DFT-HSE06 gives In₈Te₃Se₃S₂ in P3m1, trigonal a calculated smallest direct gap of 0.725 eV. HSE06+D3(BJ) predicts that an isolated sheet of As₂Se₃ (uniaxial strain of -1.2% parallel to the shortest primitive vector) has a calculated smallest direct gap of 1.396 eV. DFT-PBEsol gives Ca₂OF₂ in Cmmm, orthorhombic (at 1.5 gigapascals) a calculated smallest direct gap of 3.367 eV. As measured, AgI (wurtzite, P63mc) has a band gap of 2.8 eV (300 K). DFT-PBE gives AgI in Fm-3m a calculated smallest direct gap of 2.283 eV. HSE06@PBE predicts that an isolated sheet of BiSbTe₃ (biaxially strained in plane by +3.2%) has a calculated smallest direct gap of 1.350 eV. DFT-PBEsol gives LaYAl2O6 in R32 (-1.2% biaxial strain in the (0001) plane) a calculated smallest direct gap of 4.575 eV. HSEsol gives Pb₃SSe₂ in C2/m, monoclinic ((001) in-plane biaxial strain of +3.6%, no out-of-plane cell relaxation) a calculated smallest direct gap of 0.939 eV. Measurements on unstrained SiC (3C, F-43m) find a smallest direct gap of 5.8 eV (X5v-X1c critical point transition, assigned with band calculation, reflectivity). DFT-PBEsol predicts that 3C-SiC in F-43m, cubic (under biaxial strain of +2% in the (001) plane) has a calculated smallest direct gap of 4.374 eV. Measurements on unstrained ZnS (6H, P63mc) find a band gap of 3.84 eV. HSE06@PBE predicts that 6H-ZnS (under biaxial strain of +0.8% in the (0001) plane) has a calculated smallest direct gap of 3.343 eV. Measurements on CdSe (P63mc) find a band gap of 1.7 eV (hexagonal). WC predicts that wurtzite CdSe in P6₃mc, hexagonal has a calculated smallest direct gap of 0.493 eV. GW (G0W0 from PBE) predicts that tetragonal perovskite PbTiO₃ (under uniaxial strain of +1.6% in the [001] direction, other dimensions fixed) has a calculated smallest direct gap of 4.514 eV. When ZnIn2Se4 (alloy, I-42m) is measured, the smallest direct gap is 1.82 eV. TPSS gives ZnIn₂Se₄ in Aem2, orthorhombic a calculated smallest direct gap of 1.103 eV. DFT-PBEsol predicts that Sr₂ZrSnO₆ in C2/m, monoclinic has a calculated smallest direct gap of 3.756 eV. In experiments on Al3GaO6 (alloy, R-3c), the band gap is 7.88 eV (film, XPS energy-loss onset). HSE06@PBE gives Al₃GaO₆ in R-3, rhombohedral ((0001) in-plane biaxial strain of +2%, no out-of-plane cell relaxation) a calculated smallest direct gap of 6.116 eV. LAK predicts that an isolated sheet of BiSbSTe₂ has a calculated smallest direct gap of 1.103 eV. GW (G0W0 from LDA) gives ScInN2 in P4/mmm (+1.5% uniaxial strain along [001]) a calculated smallest direct gap of 1.676 eV. In the lab, MgZn3O4 (alloy, P63mc) shows a band gap of 3.83 eV (film, optical absorption). HSE06@PBE gives MgZn3O4 in Pmm2 (-3% biaxial strain in the (001) plane, other dimensions held) a calculated smallest direct gap of 3.172 eV. HSEsol gives an isolated sheet of HfNI (biaxially strained in plane by -2%) a calculated smallest direct gap of 2.935 eV. r2SCAN+D3(BJ) gives Sc₃In₂N₅ in I4/mmm, tetragonal a calculated smallest direct gap of 0.752 eV. HSE06@PBE predicts that an isolated sheet of Cd₂In₂O₅ has a calculated smallest direct gap of 2.054 eV. In the lab, Al0.5In0.5P (alloy, F-43m) shows a smallest direct gap of 2.69 eV (film, 5 K). DFT-r2SCAN predicts that InAlP₂ in R3m, rhombohedral has a calculated smallest direct gap of 1.668 eV. Measurements on unstrained Se (P3221) find a smallest direct gap of 1.95 eV (at an unstated temperature). r2SCAN+D3(BJ) gives Se in P3₁21, trigonal (under biaxial strain of -2.25% in the (0001) plane) (remark: doubtful: it relaxed to a cell whose proportions differ from the given one's by over 8%) a calculated smallest direct gap of 1.023 eV. HSE06@PBE gives MgCdSn₂O₆ in R3, rhombohedral ((0001) in-plane biaxial strain of +3%, no out-of-plane cell relaxation) a calculated smallest direct gap of 2.792 eV. DFT-HSE06 predicts that SnPbSi₂Ge₄ in I-4, tetragonal (under biaxial strain of +1% in the (001) plane) has a calculated smallest direct gap of 0.417 eV. Experiment gives unstrained HfO2 (monoclinic, P21/c) a smallest direct gap of 5.61 eV (powder, 300 K, diffuse reflectance). HSE06@PBE predicts that monoclinic HfO2 in P21/c (+3% biaxial strain in the (100) plane, other dimensions held) has a calculated smallest direct gap of 5.946 eV. DFT-PBEsol gives ZrGeSiO₆ in P2, monoclinic (at 5 gigapascals) a calculated smallest direct gap of 4.756 eV. PBE0 predicts that Ge₃Si₁₁ in R3m, rhombohedral (+1% strain applied along the [0001] axis) has a calculated smallest direct gap of 2.489 eV. DFT (LDA) predicts that HfTiO₄ in P4/mmm, tetragonal has a calculated smallest direct gap of 1.357 eV. Experimentally, unstrained SiO2 (P42/mnm) has an optical gap of 8.75 eV (single crystal, 290 K, optical absorption threshold). GW (G0W0 from PBE) gives beta-cristobalite SiO₂ in I-42d, tetragonal ((001) in-plane biaxial strain of +1%, no out-of-plane cell relaxation) a calculated smallest direct gap of 8.781 eV. HSE03 gives ZnCd₃Te₄ in P-43m, cubic (-3.6% strain applied along the [110] axis) a calculated smallest direct gap of 1.567 eV. Experiment gives CdI2 (P63mc) a smallest direct gap of 3.8 eV (at an unstated temperature, by optical reflectivity, on a single crystal). DFT (LDA) predicts that CdI₂ in R-3m, rhombohedral (at 3 gigapascals) has a calculated smallest direct gap of 1.671 eV. Experiment gives unstrained BAs (zinc blende, F-43m) a smallest direct gap of 4.12 eV (300 K, spectroscopic ellipsometry). PBE0@PBE predicts that zinc-blende BAs (under +3.38% shear between [001] and [110]) has a calculated smallest direct gap of 4.265 eV.